Computed values

compound & symmetry & system & theory & remark & calculated band-gap energy [eV] & measured \\
\hline
MoW$_{2}$S$_{3}$Se$_{3}$ & Cm, monoclinic & 2D form, 2 layers & DFT-LDA & - & 1.2 & - \\
Cs$_{2}$IBr & P4/mmm, tetragonal & - & B3PW91 & - & 5.2 & - \\
LiOH & P4/nmm, tetragonal & - & r2SCAN+D3(BJ) & - & 5.0 & - \\
ReW$_{2}$NbS$_{8}$ & Pmm2, orthorhombic & - & r2SCAN meta-GGA & - & 0.0 & - \\
Al$_{8}$N$_{2}$As$_{4}$SbP & Fmm2, orthorhombic & - & TPSS & - & 0.6 & - \\
MgCdS2 & P3m1 & (11-20) surface, 4.1 Å film & HSE06@PBE & - & 3.9 & - \\
Zn$_{4}$Be$_{2}$Hg$_{3}$Cd$_{3}$S$_{12}$ & Cm, monoclinic & - & GLLB-SC & - & 1.8 & - \\
4H-Cu & P63/mmc & (0001) surface, 10.3 Å film & LDA (VWN) & - & 0.0 & bulk Cu (phase not stated): band gap = 0 eV (a metal, no gap) \\
clinocervantite (SbO$_{2}$) & - & - & LAK & - & 3.0 & SbO2 (phase not stated): optical gap = 2.95 eV (UV spectroscopy) \\
MgPbSeTe & R3m & (11-20) surface, 4.3 Å film & HSE06@PBE & - & 2.6 & - \\
Ga$_{2}$InAsSb$_{2}$ & P3m1, trigonal & (11$\bar{2}$0) facet, 6.5 Å film & GGA-PBEsol & doubtful: the gap is so narrow that the bands may be crossed or inverted & 0.1 & - \\
ZnCdSe$_{2}$ & R3m, rhombohedral & (11$\bar{2}$0) facet, 6.3 Å film & GGA-PBE & - & 1.6 & bulk ZnCdSe2 (alloy, F-43m): band gap = 2.1 eV (experimental value quoted from Adachi's 2009 compilation) \\
diamond cubic Si & Fd$\bar{3}$m, cubic & - & r2SCAN meta-GGA & - & 0.8 & band gap = 1.12 eV (diamond cubic, 300 K, absorptance spectroscopy with Tauc analysis) \\
GeAsSe & Pnna, orthorhombic & 2D form, 1 layer & PBEsol+D3(BJ) & - & 2.0 & - \\
B3 AlAs & - & (110) facet, 4.1 Å film & HSE06 hybrid DFT & - & 2.7 & bulk AlAs (F-43m): band gap = 2.16 eV (approximate) \\
orthorhombic tridymite (SiO$_{2}$) & C222$_{1}$, orthorhombic & (110) facet, 13.1 Å film & GGA-PBEsol & - & 1.8 & bulk SiO2 (quartz, P3121): band gap = 9.0 eV (approximate) \\
In$_{2}$ScLa$_{3}$ & P$\bar{3}$m1, trigonal & (10$\bar{1}$0) facet, 14.4 Å film & GGA-PBE & - & 0.0 & - \\
Ge$_{3}$STe$_{2}$ & Cm, monoclinic & (010) facet, 6.1 Å film & HSE06@PBE & - & 0.8 & - \\
Ta$_{3}$HfSe$_{5}$O$_{3}$ & Pmm2, orthorhombic & - & DFT-LDA & - & 0.0 & - \\
AlScN$_{2}$ & R$\bar{3}$m, rhombohedral & (11$\bar{2}$0) facet, 4.5 Å film & DFT-LDA & doubtful: the gap is so narrow that the bands may be crossed or inverted & 0.1 & - \\
Ga4Te2SeS & P3m1 & - & GW (G₀W₀@PBE) & - & 0.9 & - \\
Mo$_{2}$WS$_{6}$ & Cm, monoclinic & 2D form, 1 layer & HSE06@PBE & - & 2.2 & - \\
V$_{3}$WNb$_{2}$C$_{3}$ & R3, rhombohedral & - & DFT-LDA & - & 0.0 & - \\
Te$_{2}$As$_{2}$S & C2/m, monoclinic & (010) facet, 3.9 Å film & GGA-PBE & - & 1.0 & - \\
Sn$_{2}$S$_{3}$Se & Cm, monoclinic & 2D form, 1 layer & r2SCAN+D3(BJ) & - & 1.5 & - \\
4H-SnS2 & P63mc & sheet, 4 layers & PBE0@PBE & - & 2.7 & bulk SnS2 (4-layer polytype, P63mc): band gap = 2.22 eV (optical absorption) \\
LiAlS2 & P3m1 & (11-20) surface, 11.3 Å film & r2SCAN meta-GGA & - & 2.9 & - \\
Bi$_{2}$ZrCa & R$\bar{3}$m, rhombohedral & (11$\bar{2}$0) facet, 8.6 Å film & GGA-PBE & doubtful: the gap is so narrow that the bands may be crossed or inverted & 0.0 & - \\
scheelite-type ZrSiO$_{4}$ & - & (001) facet, 13.1 Å film & GGA-PBE & - & 4.1 & bulk ZrSiO4 (phase not stated): band gap = 6.5 eV (approximate) \\
Bi$_{3}$Au$_{2}$Ag$_{2}$K$_{8}$Sb & Cm, monoclinic & - & r2SCAN meta-GGA & - & 1.3 & - \\
GdYAl2O6 & R32 & - & HSEsol & doubtful: the step to a band edge, which was taken from another method's bands, may not hold here & 6.6 & - \\
CsAsO$_{2}$ & Pbcm, orthorhombic & - & HSE06@PBE & - & 5.1 & - \\